rhombohedral nickel titanate (R3c) / DFT (r2SCAN) / net magnetic moment: 0.00 μB/atom; vs measured: NiTiO3 (R-3): saturation moment per atom = 0.446 μB (in a saturating field, 1.5 K, pulsed-field magnetisation)